B27 FeB by BLYP => lattice constant a 5.543 Å, lattice constant b 2.959 Å, lattice constant c 4.027 Å; vs measured: a = 5.502, b = 2.948, c = 4.06 Å (300 K, diffraction, on the paper's own axes)
Ba2B10O17 [P-1] by SCAN => lattice constant a 6.714 Å, lattice constant b 9.851 Å, lattice constant c 10.004 Å, cell angle α 76.73 degrees, cell angle β 83.41 degrees, cell angle γ 73.46 degrees
CoSn-type RhPb by rVV10 => lattice constant a 5.813 Å, lattice constant c 4.563 Å; vs measured: a = 5.678, c = 4.428 Å (CoSn type, X-ray diffraction)
Pb4Ga4GeS12 [P-421c] by B3LYP => lattice constant a 13.119 Å, lattice constant c 6.493 Å; vs measured: a = 12.673, c = 6.128 Å (tetragonal)
double perovskite Ba2NiWO6 by optB86b-vdW => lattice constant a 8.062 Å; vs measured: a = 8.06 Å (powder, diffraction)
CdI2-type TiCl2 [P-3m1] by DFT-PBEsol => lattice constant a 3.214 Å, lattice constant c 6.795 Å; vs measured: a = 3.561, c = 5.875 Å
NbI5 [P-1] by vdW-DF-cx => lattice constant a 6.956 Å, lattice constant b 7.530 Å, lattice constant c 10.219 Å, cell angle α 109.01 degrees, cell angle β 90.85 degrees, cell angle γ 116.39 degrees; vs measured: a = 7.591, b = 10.322, c = 6.977 Å (X-ray diffraction, on the paper's own axes)
Zn2MoO4(TeO3) [P21] by DFT-r2SCAN => lattice constant a 5.163 Å, lattice constant b 8.430 Å, lattice constant c 7.267 Å, cell angle β 99.53 degrees
FeSi2 [Cmce] by B3LYP => lattice constant a 9.938 Å, lattice constant b 7.717 Å, lattice constant c 7.822 Å; vs measured: a = 9.879, b = 7.799, c = 7.839 Å (on the paper's own axes)
delafossite LaCuO2 [R-3m] by DFT-PBEsol => lattice constant a 3.824 Å, lattice constant c 16.756 Å; vs measured: a = 3.833, c = 17.092 Å (delafossite)
rock-salt VN by DFT-PBE => lattice constant a 4.116 Å; vs measured: a = 4.13 Å (B1 (rock-salt), approximate composition)
KB6 [Pm-3m] by BLYP => lattice constant a 4.244 Å; vs measured: a = 4.232 Å
Ce3Ga3Ge2O10S3 [P-62c] by DFT-PBE => lattice constant a 10.218 Å, lattice constant c 7.457 Å
Ti2AlC MAX phase by DFT-PBEsol => lattice constant a 3.038 Å, lattice constant c 13.636 Å; vs measured: a = 3.06, c = 13.647 Å (powder XRD)
rock-salt LuN by r2SCANh => lattice constant a 4.742 Å; vs measured: a = 4.76 Å (powder)
rock-salt SrTe [Fm-3m] by PBE0 => lattice constant a 6.698 Å; vs measured: a = 6.65 Å (rock salt)